Computed values

compound, space group, method, result, experiment
NaCl-type LiBr, -, PET-OMAD-S (machine-learned potential), Poisson's ratio (Hill average) 0.237; longitudinal speed of sound in a polycrystal 3.894 km/s; transverse speed of sound in a polycrystal 2.287 km/s; elastic Debye temperature 279.0 K, "Poisson's ratio 0.267 (single crystal, 300 K), longitudinal speed of sound 3.62 km/s (at 298 K), transverse speed of sound 2.07 km/s (at 298 K), Debye temperature 274 K (NaCl structure, from elastic constants, near 0 K)"
α-Ge, -, DFT (LDA), Poisson's ratio (Hill average) 0.217; Vickers hardness (empirical estimate) 7.616 GPa; longitudinal speed of sound in a polycrystal 5.065 km/s; transverse speed of sound in a polycrystal 3.046 km/s; elastic Debye temperature 356.9 K, "Poisson's ratio 0.27 (298 K), Knoop hardness 800 kgf/mm² (diamond, 298 K), longitudinal speed of sound 5400 m/s, transverse speed of sound 3.207 km/s (cubic, 0 K), Debye temperature 370 K (diamond structure, approximate value)"
Ag3Zn, "Pmmm, orthorhombic", DFT-PBEsol, Poisson's ratio (Hill average) 0.399; longitudinal speed of sound in a polycrystal 3.857 km/s; transverse speed of sound in a polycrystal 1.584 km/s; elastic Debye temperature 211.8 K, -
InY3O, "Pm-3m, cubic", DFT-r2SCAN, Poisson's ratio (Hill average) 0.259; longitudinal speed of sound in a polycrystal 5.030 km/s; transverse speed of sound in a polycrystal 2.869 km/s; elastic Debye temperature 340.1 K, -